Computed values

Within EAM (force field), D019 titanium trialuminide is found to have a mean atomic volume of 16.9 Å3/atom.
AlFeCr₂ (Pmmm) was studied in SevenNet-0 (machine-learned potential), where its mean atomic volume equals 11.6 Å3/atom.
Within DFT-PBEsol, Ra₄S₃O (C2/m) is found to have a mean atomic volume of 30.7 Å3/atom.
TiCr2SiC4 (P3m1) was studied in BEEF-vdW, where its mean atomic volume equals 11.1 Å3/atom.
Ga₂MoVHf₂ (P4̄m2) was studied in DFT (LDA), where its mean atomic volume equals 16.3 Å3/atom.
PtMo (P4/mmm) was studied in optB88-vdW, where its mean atomic volume equals 15.5 Å3/atom.
Within HSE12s, Al₂ZnTi₃ (Cmmm) is found to have a mean atomic volume of 15.9 Å3/atom.
Within DFT (LDA), NaNCO (R3m) (pressure: 5 GPa) is found to have a mean atomic volume of 11.5 Å3/atom. In the lab, NaNCO (R3m) at ambient pressure shows a volume of 13.93 Å³/atom (diffraction).
body-centered cubic molybdenum (uniaxial strain ε = +3% along [001]) was studied in DFT-r2SCAN, where its mean atomic volume equals 15.9 Å3/atom. As measured, unstrained Mo (Im-3m) has a volume of 15.58 Å³/atom (diffraction).
Sn₂YCa (P4/mmm) was studied in DFT-PBEsol, where its mean atomic volume equals 26.2 Å3/atom.
NaLiO (P4/nmm) was studied in DFT (LDA), where its mean atomic volume equals 11.5 Å3/atom.
Within Stillinger-Weber (force field), Zn6S3Te2Se (C2) is found to have a mean atomic volume of 23.3 Å3/atom.
In2SeCl4 (I4/mmm) was studied in SCAN+rVV10, where its mean atomic volume equals 30.0 Å3/atom.
Within r2SCAN+rVV10, TaLuN₂O (Pmc2₁) is found to have a mean atomic volume of 12.3 Å3/atom.
Within DFT-HSE06, Pb4Ge3Sn (R3m) is found to have a mean atomic volume of 33.4 Å3/atom.
Within HISS, HgAg₂LaSi (I4mm) is found to have a mean atomic volume of 22.1 Å3/atom.
Within DFT-r2SCAN, LaSc2N (R-3m) is found to have a mean atomic volume of 20.7 Å3/atom.
LiTi₂Sb₃ (P4̄m2) was studied in PET-OMAD-S (machine-learned potential), where its mean atomic volume equals 19.6 Å3/atom.
YAlF6 (Fm-3m) (+3% biaxial strain in the (001) plane) was studied in HISS, where its mean atomic volume equals 16.5 Å3/atom.
CsZn2BO3Cl2 (R32) was studied in MS1, where its mean atomic volume equals 23.5 Å3/atom.
Within SCAN+rVV10, Ga₂La₃ (I4/mmm) (+3% biaxial strain parallel to (001)) is found to have a mean atomic volume of 27.5 Å3/atom.
Within PET-OMat-S (machine-learned potential), Pd₅MnP (P4/mmm) is found to have a mean atomic volume of 15.2 Å3/atom.
VSr₃PO₈ (R3m) (pressure: 2.5 GPa) was studied in DFT-r2SCAN, where its mean atomic volume equals 13.1 Å3/atom.
Within DFT-HSE06, Pd₂Pt (Cmcm) (uniaxial strain ε = -4.5% along [001]) is found to have a mean atomic volume of 15.0 Å3/atom.